DFT results

formula; symmetry; case; experiment; method; remark; result
ScMg2PO2; I4/mmm, #139; -; -; PBEsol; -; volume 13.4 Å³/atom
Co3Y; R-3m, #166; -; ordered moment = 0.4 μB (single crystal, for Co, polarised neutron diffraction); LDA; -; "density of states within about 0.4 eV of the Fermi level 1.547 states/eV per atom; spin polarisation near the Fermi level -33.43 %; largest spin moment on one atom 1.069 μB"
Ga2Pt8Te; P4/mmm, #123; -; -; PBEsol; -; density of states within about 0.4 eV of the Fermi level 0.441 states/eV per atom
GeTe; F-43m; -; GeTe (R3m): formation enthalpy = -7.8 kcal/mol (298 K); PET-MAD-S 1.6 (machine-learned potential); -; formation energy 0.23 eV/atom
Pb4Zn2SeTe5; Pm; -1% uniaxial strain along [100]; -; PBE; doubtful; electron effective mass 0.39 m_e
Ga3SbAs2; I-4m2, #119; -; -; LDA; -; "shear modulus (Hill average) 40.12 GPa; Young's modulus (Hill average) 99.82 GPa; elastic constant C11 126.0 GPa; elastic constant C12 24.27 GPa; elastic constant C13 45.64 GPa; elastic constant C33 101.9 GPa"
SiO2; Cc, #9; -; SiO2 (phase not stated): band gap = 9.0 eV (300 K); WC; -; theoretical band gap 5.76 eV
PdK2Br4; I4/mmm, #139; -; PdK2Br4 (P4/mmm): optical gap = 1.82 eV (single crystal, 8 K, optical absorption); r2SCAN; -; theoretical band gap 0.00 eV
Hf2ZrC3; Cmcm; -2.4% biaxial strain in the (001) plane; -; PBE; -; volume 12.3 Å³/atom
Pb2HfSr3O9; Cmmm, #65; -; -; PBEsol; -; electron effective mass 0.21 m_e
InS; -; sheet; -; PBE; -; theoretical smallest direct gap 1.759 eV
FeSi-type OsSi; -; -; formation enthalpy = -65.2 kJ/mol (298 K); PBE; -; formation energy -0.33 eV/atom
Cd2MgSSe2; P-3m1, #164; -; -; PET-OMat-S (machine-learned potential); -; formation energy -0.73 eV/atom
Al2Cu4AgNi; R3m, #160; [11-20] axis strained uniaxially by -1.6%; -; PBEsol; -; "density of states within about 0.2 eV of the Fermi level 0.303 states/eV per atom; energy relative to the unstrained cell -0.136 meV/atom; uniaxial stress, positive in tension 0.153 GPa"
ZrSi3O8; C2, #5; -; -; PBEsol; -; volume 17.9 Å³/atom
HfZrO4; Pmmn; -; -; r2SCAN+rVV10; -; theoretical smallest direct gap 4.777 eV
Ni3CoSi8; Cmmm, #65; [001] axis strained uniaxially by +2%; -; CHGNet 0.3.0 (machine-learned potential); -; "energy relative to the unstrained cell 0.433 meV/atom; uniaxial stress, positive in tension 0.357 GPa"
MoWNb2; Cmm2, #35; -; -; PET-MAD-S 1.6 (machine-learned potential); -; volume 17.0 Å³/atom
AlGa4AsPSb3; P1, #1; P1-type order, 80% pairs of dissimilar atoms; -; PBE; -; "lattice constant a 7.302 Å; lattice constant b 8.460 Å; lattice constant c 9.441 Å; density 4.846 g/cm³; mean distance to the nearest neighbour 2.527 Å"
BaMn2P2; I4/mmm; -; -; PBEsol; -; "density 5.785 g/cm³; mean distance to the nearest neighbour 2.452 Å; lattice constant a 3.753 Å; lattice constant c 12.60 Å; mean distance from the P site to its 4 nearest neighbours 2.246 Å"
Ni3CoSi4; R3, #146; -; -; PBE; -; "lattice constant a 6.370 Å; lattice constant c 7.740 Å; density 6.362 g/cm³; mean distance to the nearest neighbour 2.358 Å"
LiCsSO; P3m1, #156; constrained to the RbLiSO lattice; -; HSE06@PBE; -; theoretical band gap 2.17 eV
MnP-type FeP; -; sheared by +3.38% between the [010] and [001] axes; -; PW91; doubtful; density of states within about 0.2 eV of the Fermi level 0.287 states/eV per atom
ScYO3; P63/mmc, #194; [1-100] axis strained uniaxially by -0.8%; -; PBE; -; electron effective mass 0.92 m_e